First-principles data

Within r2SCAN, MgNb2B6 (space group P6/mmm, hexagonal) is found to have a volume of 9.4 Å³ per atom.
YbHF (space group P-62m, hexagonal) was studied in r2SCAN, where its volume equals 11.6 Å³ per atom.
PbHfO3 (space group R3c, rhombohedral) was studied in PBEsol, where its volume equals 14.0 Å³ per atom. As measured, PbHfO3 (Pbam) has a volume of 14.12 Å³/atom (diffraction).
bulk Janus 2H-MoSeS was studied in r²SCAN+D4, where its volume equals 19.4 Å³ per atom.